Simulation summary

HSE06 gives Li₃Fe₃PdO₈ [R3̄m] a computed energy band gap of 2.6 eV. In experiments on Mg0.5Zn0.5O (alloy), the band gap is 4.5 eV (film). PBE predicts that MgZnO₂ [P3m1] (+4.5% shear strain between [1-100] and [11-20]) has a computed energy band gap of 1.7 eV. HSE06@PBE gives NaCa₂Nb₃O₁₀ [P4/mmm] a computed energy band gap of 3.6 eV. revPBE+D3 gives SnSiO₄ [P2₁/c] (+1.2% biaxial strain in the (001) plane) a computed energy band gap of 1.9 eV. HSE06@PBE predicts that In₃GaSe₄ [P3m1] has a computed energy band gap of 1.0 eV. r2SCANh predicts that Ba₄ZrTiSn₂O₁₂ [I4/mmm] has a computed energy band gap of 3.7 eV. HSE06 predicts that LiFeZr2O6 [Pmm2] (at 8 GPa) has a computed energy band gap of 1.6 eV. PBE gives Mo₄InS₈ [F4̄3m] a computed energy band gap of 0.0 eV. HSE06@PBE predicts that TaSbO₅ [I4mm] (at 5 GPa) has a computed energy band gap of 3.8 eV. Experiment gives InTe (tetragonal TlSe-type, I4/mcm) a band gap of 0.4 eV (77 K, scanning tunnelling spectroscopy). HSE06@PBE predicts that InTe [P-6m2] has a computed energy band gap of 0.7 eV. HSE06@PBE gives In3Ga3S2Se4 [Cm] (-3% uniaxial strain along [100]) a computed energy band gap of 1.2 eV. HSEsol gives BaAg₂Se₂ [P3̄m1] a computed energy band gap of 1.5 eV. PBEsol predicts that RuCu₂Al [R3̄m] has a computed energy band gap of 0.0 eV. LDA predicts that PtAg₂NiSi₄ [Pm] (on the lattice of PtPd2NiSi4) has a computed energy band gap of 0.0 eV. r2SCAN predicts that PdPt₂NiSi₄ [Pm] (+4.5% shear strain between [001] and [100]) has a computed energy band gap of 0.0 eV. SCAN gives Mo3ReS8 [P-6m2] (at 1 GPa) a computed energy band gap of 0.0 eV. AM05 gives W₃Mo₅N₈ [Pmm2] (Pmm2 order with 44% unlike pairs) a computed energy band gap of 0.0 eV. HSE03 predicts that AlB5N6 [Amm2] has a computed energy band gap of 3.5 eV. revTPSS predicts that KLaHf2O6 [Amm2] has a computed energy band gap of 3.6 eV. PBEsol predicts that SrCa6Cd [P4/mmm] has a computed energy band gap of 0.0 eV. In experiments on SrTiO3 (Pm-3m), the band gap is 3.2 eV (powder, photoelectrochemical photocurrent spectrum). PBE gives cubic perovskite SrTiO₃ a computed energy band gap of 1.8 eV. HSE06 gives BiSbSe₃ [C2/m] (remark: doubtful: the step to a band edge, which was taken from another method's bands, may not hold here) a computed energy band gap of 0.5 eV. When unstrained SiC (4H, P63mc) is measured, the band gap is 3.1 eV (298 K). PBE0@PBE predicts that 14H-SiC [P3m1] (+1.5% biaxial strain in the (10-10) plane) has a computed energy band gap of 3.2 eV. HSE06@PBE gives InGaAlP₃ [P3m1] (-1% biaxial strain in the (0001) plane) a computed energy band gap of 1.9 eV.